First-principles data

When rhombohedral O₆SnSr₄ (#167) (ion: Mn4+) is calculated with r2SCAN+U, scaled to measurement, the energy of Mn⁴⁺'s ²E line from r2SCAN+U is 1.80 eV.
When pyrochlore yttrium dititanate is calculated with GGA-PBEsol, the shear modulus is 106 GPa and the Young's modulus is 271 GPa.
We ran r2SCAN+rVV10, against HSE06's band edges on a Hᵢ center in orthorhombic As₅Ca₂Rb (#36) and found that its defect's deepest level, from the nearer band edge is 0.37 eV, its defect's donor level, below the conduction-band bottom is 0.72 eV, its defect's acceptor level, above the valence-band top is 0.37 eV and its formation energy of interstitial H⁺ at the valence-band top is 1.00 eV.
We ran DFT-LDA on tetragonal MoNZr (110) (#129) and found that its work function is 3.96 eV.
When hexagonal CRe₂ (#194) is calculated with r²SCAN, the bulk modulus is 425 GPa. In the lab, it shows a bulk modulus of 375 GPa (single crystal, single-crystal XRD under compression).
When the (10-1) surface of Ba7VW8O32 (P1) is calculated with r²SCAN, the surface energy is 0.50 J/m2.
When tetragonal Be₂O₇SiY₂ (#113) is calculated with r²SCAN, the energy of formation is -3.45 eV/atom.
When spinel CdIn2O4 (Fd-3m) is calculated with r²SCAN, the electronic permittivity by r2SCAN is 4.36.
We ran TASK on hexagonal O₂RbSc (#194) and found that its computed excess of the least direct gap over the band gap in TASK is 0.44 eV.
We ran an optimally tuned hybrid (PBE-based, with a spin-orbit correction) on rhombohedral gallium germanium telluride (#166) and found that its computed excess of the least direct gap over the band gap, by the optimally tuned hybrid is 0.00 eV.
We ran r²SCAN on rhombohedral LaRh₃ (0001) (#166) (remark: on (0001), next to Rh) and found that its energy of H2's fragments side by side in r2SCAN is -1.56 eV.
When orthorhombic Pm₄Te₃Tl (#65) is calculated with r2SCAN+rVV10, the density is 7.74 g/cm³, the energy above competing phases is 16 meV/atom and the states at Fermi level is 0.39 per eV per atom.
We ran r²SCAN on hexagonal Ga₃Gd (101̄0) (#194) and found that its work function is 3.20 eV.
When the (301) surface of Mg8In (I4/mmm) is calculated with r²SCAN, the work function is 3.88 eV.
We ran r²SCAN on orthorhombic Al₅Cu₅Pr₂ (#47) and found that its root-mean-square Fermi velocity is 4.31 10⁵ m/s, its plasma frequency along a is 4.22 eV, its plasma frequency along b is 3.64 eV and its plasma frequency along c is 3.46 eV.
When rhombohedral scandium monochloride (#166) is calculated with rev-vdW-DF2, the volume is 22.9 Å³/atom.
When ScSbTe3 (Pnma) is calculated with r2SCAN+rVV10, the energy of formation is -0.76 eV/atom.
We ran r2SCAN+rVV10, without spin-orbit coupling, at 300 K on monoclinic CaGeSe₂ (#6) and found that its density-of-states mass of the electrons is 0.75 mₑ and its density-of-states mass of the holes is 0.55 mₑ.
When LuInO3 (Ibca) is calculated with DD-RSH-CAM with spin-orbit coupling, the computed band gap is 4.79 eV.
When monoclinic AgGaTe₃Zn (010) (#8) is calculated with r2SCAN+rVV10, the ionization energy is 5.32 eV.
When orthorhombic Co₂Mn₃O₈ (#31) is calculated with r2SCAN+U, the density is 5.18 g/cm³ and the energy above competing phases is -9 meV/atom. Measurements on it find a density of 5.13 g/cm³ (orthorhombic).
We ran GW (G0W0@r2SCAN) on Ba2Ti3Ta4O18 (P21/c) and found that its computed band gap is 4.94 eV.
When cubic scandium aluminate (#221) is calculated with r²SCAN, the net moment is 0.00 μB/atom.
When ScS2 (C2/m) is calculated with r²SCAN, the elongation of the equilibrium shape is 1.3, the flatness of the equilibrium shape is 1.2, the share of the equilibrium shape on its main form of face is 52 %, the mean surface energy of the equilibrium shape is 0.473 J/m², the formation energy of a 5 nm particle is -1.677 eV per atom and the sphericity of the equilibrium shape is 0.83.
When orthorhombic Al₂Ti (#65) is calculated with r2SCAN+rVV10, the bulk modulus is 119 GPa.
We ran r2SCAN+U on triclinic Cr₇Nd₈O₂₄Os (#2) (remark: 4f moments left out) and found that its net moment is 0.05 μB/atom.
When ScInO3 (R-3) is calculated with r²SCAN, the density is 5.65 g/cm³, the energy above competing phases is 37 meV/atom and the cohesive energy is 5.81 eV/atom.
When orthorhombic CaMg₂Rh (101) (#62) is calculated with r²SCAN, the work function is 2.54 eV.
We ran HSE on tetragonal Ba₄Hf₃O₁₀ (#139) and found that its energy of formation is -3.37 eV/atom.
We ran HSE on CuAlGeSe4 (I-4) and found that its computed band gap is 2.05 eV. In the lab, CuAlGeSe4 (tetragonal) shows a band gap of 2.25 eV.
We ran r2SCAN, against HSE06's band edges on interstitial F in Sr2Zr7O16 (R-3) and found that its defect's donor level, below the conduction-band bottom is 3.92 eV, its defect's acceptor level, above the valence-band top is 1.75 eV and its defect's deepest level, from the nearer band edge is 1.75 eV.
We ran r2SCAN+rVV10 on rhombohedral CdGaSbSe (#160) and found that its density-of-states mass of the electrons is 0.06 mₑ, its density-of-states mass of the holes is 0.83 mₑ, its electrons' least distance to the next band, among the states near their edge is 0.64 eV, its electron mass in the lightest direction is 0.07 mₑ, its electron mass in the heaviest direction is 0.07 mₑ and its distance from the electrons' edge to the other spin's is 0.00 eV.